PBE+D3(BJ) predicts that In2SeS in Cm has a ΔHf of -0.5 eV per atom.
r2SCAN predicts that PbHg2SeTe2 in Imm2 (on the lattice of PbCd2SeTe2) (remark: doubtful) has a hole eff. mass (directional harmonic avg.) of 0.386 m_0.
PBEsol predicts that Ba3ZrSn2O9 in P4/mmm has a unit-cell parameter a of 4.162 Å, a c-axis lattice parameter of 12.41 Å, a density of 6.832 g/cm^3, an average distance from each atom to its closest neighbor of 2.241 Å, a smallest first-neighbour distance of oxygen of 2.055 Å and a longest O–X distance (X = first-shell neighbor) of 2.091 Å.
MACE-MPA-0 (machine-learned potential) predicts that half-Heusler ErNiSb ((001) in-plane biaxial strain of -1.5%) has an average volume per atom of 21 Å3/atom. As measured, unstrained ErNiSb (F-43m) has a volume of 20.55 Å³/atom (diffraction).